Simulation summary

orthorhombic Ru2PtCuAl4 (C222, #21); MACE-MPA-0 (machine-learned potential) (remark: without LO-TO splitting); top zone-centre optical mode 406 1/cm
PbF3 (Fm-3m); PBEsol (remark: without LO-TO splitting); top zone-centre optical mode 474 1/cm
monoclinic La2CoRh2Ni (C2/m, #12), +1.6% [010] uniaxial strain, lateral dimensions fixed; PBEsol (remark: without LO-TO splitting); top zone-centre optical mode 238 1/cm
monoclinic Bi4SOSe2Cl4 (Cm, #8); PET-OMat-S+D3(BJ) (machine-learned potential) (remark: doubtful: it relaxed to a cell whose proportions differ from the given one's by over 8%; without LO-TO splitting); top zone-centre optical mode 418 1/cm
trigonal Pb2SSe2Te (P3m1, #156); LDA (remark: doubtful: this method may have relaxed the cell to another structure than the given one; without LO-TO splitting); top zone-centre optical mode 231 1/cm
tetragonal GeSe2 (I41/amd, #141); MACE-MPA-0 (machine-learned potential) (remark: without LO-TO splitting); top zone-centre optical mode 170 1/cm
tetragonal VAu4 (I4/m, #87); MACE-MPA-0 (machine-learned potential) (remark: not the ground state; without LO-TO splitting); top zone-centre optical mode 140 1/cm
In2CdF4 (I4/mmm); optB88-vdW (remark: without LO-TO splitting); top zone-centre optical mode 351 1/cm
monoclinic CuPb2As3 (Cc, #9), biaxial ε_∥ = +1.5%, (010) plane; PET-MAD-S 1.6 (machine-learned potential) (remark: without LO-TO splitting); top zone-centre optical mode 232 1/cm
Ca4BiTe2Br (I4/mmm), at 0.5 GPa; HSE06 (remark: without LO-TO splitting); top zone-centre optical mode 184 1/cm
kesterite-type Cu2ZnGeS4, biaxial ε_∥ = +1.5%, (110) plane; MACE-MPA-0+D3(BJ) (machine-learned potential) (remark: without LO-TO splitting); top zone-centre optical mode 351 1/cm
SOD-ZnO; PBEsol (remark: without LO-TO splitting); top zone-centre optical mode 644 1/cm; vs observed: ZnO (P63mc): highest zone-centre phonon = 551.7 cm⁻¹ (single crystal, 10 K, inelastic neutron scattering)
orthorhombic MgSn2As2 (Cmc21, #36); MACE-MPA-0 (machine-learned potential) (remark: without LO-TO splitting); top zone-centre optical mode 216 1/cm
MgGa2Ge (P4/mmm); PBEsol (remark: without LO-TO splitting); top zone-centre optical mode 221 1/cm
orthorhombic TaRh2 (Cmmm, #65), biaxial ε_∥ = -1.6%, (001) plane; r2SCAN (remark: without LO-TO splitting); top zone-centre optical mode 245 1/cm
NaMgAs (R-3m); PBEsol (remark: without LO-TO splitting); top zone-centre optical mode 278 1/cm